Simulation summary

## beta-iron monoboride (space group Pnma)
WC results
density of states within about 0.4 eV of the Fermi level: 0.790 states/eV per atom
spin polarisation near the Fermi level: -63.87 %
largest spin moment on one atom: 1.201 μB
experiment: ordered moment 1.1 μB (for Fe, 4 K, magnetisation)

## F6KMnV (space group P312), -3% (0001) biaxial strain, out-of-plane dimension fixed
LDA+U results
largest spin moment on one atom: 4.642 μB

## C34H44 (space group P-1), under an applied pressure of 3 GPa
rVV10 results
volume: 7.0 Å³/atom
experiment: C34H44 (P-1) at ambient pressure: volume 8.63 Å³/atom (223 K, diffraction)

## Fe5Mn2Ni (space group P4mm)
HSE06 results
density of states within about 0.2 eV of the Fermi level: 0.448 states/eV per atom
spin polarisation near the Fermi level: -57.46 %
largest spin moment on one atom: 3.564 μB

## ordered Sn1.5Si1.5C4 (space group R3m)
r2SCAN results
density of states within about 0.4 eV of the Fermi level: 0.035 states/eV per atom

## LuCuCoP2 (space group I-4m2)
r2SCAN results
calculated band gap: 0.00 eV

## cubic perovskite O3RbU
HSE06 results
calculated band gap: 3.40 eV

## ordered ScTe0.75Se0.25 (space group Fm-3m)
WC results
remark: doubtful: it includes the strain energy of another functional's geometry
energy relative to the Cmmm order: 52.31 meV/atom

## In4N3P (space group R3m)
PET-OMat-S (machine-learned potential) results
energy of formation: 0.08 eV/atom

## Ge3Ir2Pt5Si5 (space group R3m)
GAM results
density of states within about 0.4 eV of the Fermi level: 0.521 states/eV per atom

## Pd5Ti3 (space group P4/mmm), under uniaxial strain of +2.4% in the [100] direction
PET-OMat-S (machine-learned potential) results
volume: 15.7 Å³/atom

## U2BiN2 (space group I4/mmm), +2.4% biaxial strain in the (001) plane, other dimensions held
LDA results
density of states within about 0.2 eV of the Fermi level: 2.029 states/eV per atom
spin polarisation near the Fermi level: 96.27 %
largest spin moment on one atom: 1.218 μB